DFT (r2SCAN) gives Ag5Au4Sn (P-1, #2) a magnetic moment of 0.00 Bohr magnetons per atom.
QSGW with the vertex predicts that ordered Mg0.25Cd0.5Zn0.25Te (I-4, #82) has a vertex-corrected QSGW band gap of 2.53 eV and a smallest direct gap in vertex-corrected quasiparticle self-consistent GW of 2.53 eV.
DFT (r2SCAN) gives RaSrTi2O6(0 0 1) surface (P4/mmm, #123) a VBM depth below vacuum of 3.32 eV.
DFT (HSE06) gives Al2VO5 (Cmcm, #63) (start: HSE06) a HSE06 band gap before the G0W0 quasiparticle correction of 2.27 eV.
DFT (r2SCAN) predicts that YbPd(1 1 1) surface (Pm-3m, #221) has a work function φ of 3.24 eV.
r2SCAN+rVV10 gives BiSb3Te3 (R-3m, #166) a magnetic moment of 0.00 Bohr magnetons per atom.
r2SCAN+rVV10 predicts that IrTe6Cl3 (R-3c, #167) has a lattice thermal conductivity κ_a at 300 K from r2SCAN BTE calculations of 0.63 W/m·K, a κ_ph(300 K) parallel to b from the Peierls–Boltzmann equation at the r²SCAN level of 0.63 W/m·K, a κ_L,c(300 K) from DFT (r2SCAN) + phonon BTE of 3.08 W/m·K, a mean free path above which phonons carry half of the heat at 300 K (Boltzmann transport, r²SCAN) of 15.5 nm, a direction-averaged phonon thermal conductivity of the isotopically pure crystal at 300 K from the Boltzmann transport equation with r2SCAN of 1.46 W/m·K and a r2SCAN BTE 4ph share of heat-carrying phonon scattering at T = 300 K of 19.0 %.
G₀W₀@r2SCAN predicts that CaTeO3 (P21) has a computed direct–fundamental quasiparticle gap difference (G₀W₀, electron–hole interaction neglected) of 0.00 eV.
r2SCAN with independent particles and HSE06's gap gives KInSe2 (I-42d, #122) a polarization-dependent absorption edge shift of 0.83 eV, an independent-particle electronic dielectric constant of 5.11, a photovoltaic efficiency limit for an absorber thickness of 500 nm of 13.3 % and an α(589 nm) of 0.00 per μm.
DFT (r2SCAN) predicts that Zr4Zn2O (Fd-3m, #227) has an avg. imaginary dielectric constant from band-to-band transitions (800–2500 nm) of 34.7, a volume-normalized absorption cross-section of a small spherical particle in water, averaged over λ = 700–1350 nm of 4.5 μm² per μm³ and a volume-normalized absorption cross-section of a small spherical particle in water, averaged over λ = 400–700 nm of 13.6 μm² per μm³.
DFT (r2SCAN) predicts that Rb2Zn3O4 (C2/c, #15) has an E_f of -1.56 eV atom⁻¹.
r2SCANh gives ilmenite zinc tin trioxide a computed bandgap of 3.21 eV. As measured, it has an optical gap of 3.7 eV (at an unstated temperature, by optical absorption).